Within LAK, ordered In0.5Ga0.5P (space group Pmmn) is found to have a density of electronic states g(E) within roughly 0.2 eV on either side of the Fermi level of 0.457 states/eV per atom.

Within GLLB-SC, ordered AlAs0.25Sb0.75 (space group Cm) (-0.75% isotropic strain within the (010) plane) is found to have an electron effective mass m* of 0.31 m_e.

Within PBE, O3-sodium chromium oxide (space group R-3m) (in the NaMoO2 lattice) is found to have a largest local magnetic moment (spin contribution) of 3.043 Bohr magnetons.

Al3SbAs2 (space group P3m1) was studied in LDA, where its mean atomic volume equals 24.3 Å^3/atom.

Within PBE, corundum-type divanadium trioxide (space group R-3c) ([0001] axis strained uniaxially by +3%) (remark: doubtful: the run may have ended in a false, metastable or unconverged electronic or spin state) is found to have a density of electronic states g(E) within roughly 0.2 eV on either side of the Fermi level of 0.652 states/eV per atom, a spin polarization near the Fermi level of 36.21 %, a largest local magnetic moment (spin contribution) of 1.222 Bohr magnetons, an energy relative to the unstrained structure of 38.11 meV/atom and a tension-positive uniaxial stress of 13.75 GPa. Experimentally, unstrained V2O3 (R-3c) has an ordered moment of 1.2 μB (for V).

Within PET-MAD-S 1.6 (machine-learned potential), ordered CdAl1.5In0.5Se4 (space group C2) (remark: without LO-TO splitting) is found to have a highest-frequency Γ mode without LO–TO splitting of 383 cm⁻¹.

BaGe (barium monogermanide) (space group Cmcm) was studied in LDA, where its mean atomic volume equals 30.4 Å^3/atom. Measurements on BaGe (Cmcm) find a volume of 32.45 Å³/atom (diffraction).

GaB4N3P2 (space group R3m) was studied in r2SCAN+rVV10 (remark: doubtful: the gap is so narrow that the bands may be inverted), where its hole conductivity effective mass (directional harmonic mean) equals 0.359 m_e.